AgZn2GaS4 (space group No. 82) | r²SCAN+rVV10 | calculated band gap Eg: 1.8 eV
CaAl2O4 (space group No. 182) | r²SCAN | calculated band gap Eg: 3.8 eV
AlTa3O9 (space group No. 188) | r²SCAN | calculated band gap Eg: 4.8 eV
Ca2GaSbN4 (space group Pmn21) | HSE06 | calculated band gap Eg: 2.1 eV
Co2Ga2Ge (space group No. 164) | r²SCAN | calculated band gap Eg: 0.0 eV
Hg3In2Te6 (space group No. 5) | HSE06 | calculated band gap Eg: 0.9 eV; vs measured: Hg3In2Te6 (defect zincblende, F-43m): band gap = 0.73 eV (single crystal, direct)
CsSmMnSe3 (space group No. 63) | HSE06 (remark: 4f levels left out) | calculated band gap Eg: 2.9 eV
Na2SiO3 (space group No. 36) | r²SCAN | calculated band gap Eg: 4.6 eV
HgCdSeS (space group No. 9) | HSE06 | calculated band gap Eg: 0.9 eV
Sr3Ta2O8 (space group No. 166) | HSE06 | calculated band gap Eg: 5.7 eV
Ba5Ta4O15 (space group No. 164) | DD-r²SCANH with spin-orbit coupling | calculated band gap Eg: 5.4 eV; vs measured: band gap = 3.9 eV (layered perovskite type, powder)
NaSCN (space group No. 62) | DD-RSH-CAM | calculated band gap Eg: 7.3 eV
Ni3Ir2 (space group No. 166) | r²SCAN | calculated band gap Eg: 0.0 eV
Ca5Sb3 (space group No. 193) | r²SCAN+rVV10 | calculated band gap Eg: 0.0 eV
CaMg7Si8O24 (space group No. 1) | HSE06 | calculated band gap Eg: 6.7 eV
YCuSn2 (space group Cmcm) | r²SCAN | calculated band gap Eg: 0.0 eV
CuGeSiP3 (space group No. 8) | r²SCAN | calculated band gap Eg: 0.0 eV
RuB (space group No. 216) | r²SCAN | calculated band gap Eg: 0.0 eV
Li2CuSb (space group No. 216) | HSE06 | calculated band gap Eg: 0.9 eV
Ti4MoC4N (space group P63/mmc) | r²SCAN | calculated band gap Eg: 0.0 eV
Li3SrPd (space group No. 2) | r²SCAN | calculated band gap Eg: 0.0 eV
defect chalcopyrite ZnGa2Se4 (space group I-4) | HSE06 | calculated band gap Eg: 2.5 eV; vs measured: band gap = 2.2 eV (defect chalcopyrite, 298 K, approximate)
rock-salt MgS | DD-r²SCANH | calculated band gap Eg: 4.7 eV
Li2GeO3 (space group Cmc21) | HSE06 | calculated band gap Eg: 5.7 eV; vs measured: optical gap = 6.0 eV
Rb2SrCl4 (space group Pbam) | HSE06 | calculated band gap Eg: 6.3 eV
CaSb2Te4 (space group R-3m) | HSE06 | calculated band gap Eg: 0.9 eV
CaO3 (space group No. 41) | HSE06 | calculated band gap Eg: 4.8 eV
MgHgSe2 (space group No. 31) | HSE06 | calculated band gap Eg: 1.3 eV
Sn3Se4 (space group Pbam) | r²SCAN+rVV10 | calculated band gap Eg: 0.0 eV
Ti4NbTe8 (space group No. 8) | r²SCAN+rVV10 | calculated band gap Eg: 0.0 eV
NdMg2FeO6 (space group No. 7) | HSE06 (remark: 4f levels left out) | calculated band gap Eg: 2.6 eV
Ag3PO4 (space group No. 164), permittivity: HSE06 | an optimally tuned hybrid with spin-orbit coupling and HSE06's permittivity | calculated band gap Eg: 2.6 eV